First-principles data

Calculations on intermetallic Zr6RhAu (space group Pm-3) with r2SCAN yield a computed band gap of 0.00 eV.
With HSE06, we obtain for Rb2PdSe16 (space group P-4b2) a computed band gap of 1.61 eV.
With HSE06, we obtain for calcium zirconium selenide (CaZr4Se8) (space group R-3m) a computed band gap of 0.00 eV.
With r2SCAN+rVV10, we obtain for BrSbZn2 (space group I-42d) a computed band gap of 1.44 eV.
Calculations on yttrium scandium hafnium sulfide (YSc2HfS6) (space group R3) with HSE06 yield a computed band gap of 0.00 eV.
With HSE06, we obtain for O6SbSr2Tl (space group P21/c) a computed band gap of 2.41 eV.
With r2SCAN, we obtain for Mg3RhAg2 (space group P4/mmm) a computed band gap of 0.00 eV.
Calculations on GeO4Ti (space group P21/c) with HSE06 yield a computed band gap of 3.22 eV.
With HSE06, we obtain for Cu3Ga3Te4Se2 (space group Cc) a computed band gap of 1.12 eV.
With r2SCAN, we obtain for SrNi6Cu6 (space group Immm) a computed band gap of 0.00 eV.
Calculations on barium neodymium platinum oxide (BaNd2PtO5) (space group P4/mbm) with HSE06 (remark: 4f levels left out) yield a computed band gap of 3.77 eV.
Calculations on As4Co3Mg3O16 (space group P21/c) with HSE06 yield a computed band gap of 4.04 eV.
Calculations on thallium cobalt chromium fluoride (TlCoCrF6) (space group Cm) with HSE06 yield a computed band gap of 3.82 eV.
With HSE06, we obtain for FeO12P3TiZn (space group R3c) a computed band gap of 4.16 eV.
Calculations on Cl6Cs2Po (space group Fm-3m) with HSE06 yield a computed band gap of 4.03 eV.
Calculations on barium indium oxide (Ba2In2O5) (space group C2/c) with HSE06 yield a computed band gap of 2.07 eV. When Ba2In2O5 (Ima2) is measured, the optical gap is 2.94 eV (at an unstated temperature, by diffuse reflectance spectroscopy, on a polycrystal).
Calculations on scandium plutonium oxide (ScPuO5) (space group C2/c) with HSE06 yield a computed band gap of 2.89 eV.
With HSE06, we obtain for MnCl2·2H2O (space group C2/m) a computed band gap of 5.37 eV.
With HSE06, we obtain for CuGe13PSi17 (space group Pm) a computed band gap of 0.00 eV.
Calculations on sodium scandium sulfide (NaScS2) (space group R-3m) with HSE06 yield a computed band gap of 2.74 eV.
Calculations on cesium thorium sulfide (Cs2Th2S5) (space group Cmce) with HSE06 yield a computed band gap of 1.96 eV.
With r2SCAN, we obtain for CaLaB5O10 (space group P21/c) a computed band gap of 5.22 eV.
Calculations on rubidium barium copper selenide (Rb6Ba4Cu12Se13) (space group Im-3) with r2SCAN+rVV10 yield a computed band gap of 1.02 eV.
With HSE06, we obtain for rubidium barium bromide (RbBaBr3) (space group Pnma) a computed band gap of 5.47 eV.
Calculations on lanthanum titanium vanadium oxide (La2Ti3VO10) (space group C222) with HSE06 yield a computed band gap of 0.00 eV.
Calculations on AgC2LaO6 (space group C2/c) with r2SCAN yield a computed band gap of 3.67 eV.
Calculations on S2TeTi2 (space group P21/m) with HSE06 yield a computed band gap of 0.00 eV.
With HSE06, we obtain for BaY2O4 (space group Cmcm) a computed band gap of 4.41 eV.
With HSE06, we obtain for NaFeGaH6 (space group P312) a computed band gap of 3.44 eV.
With HSE06, we obtain for C16H30NiO6 (space group P-1) a computed band gap of 3.96 eV.
Calculations on AsCa4ClSe2 (space group I4/mmm) with HSE06 yield a computed band gap of 2.22 eV.
With HSE06, we obtain for barium uranium titanium oxide (Ba4UTi3O12) (space group I4/mmm) a computed band gap of 1.19 eV.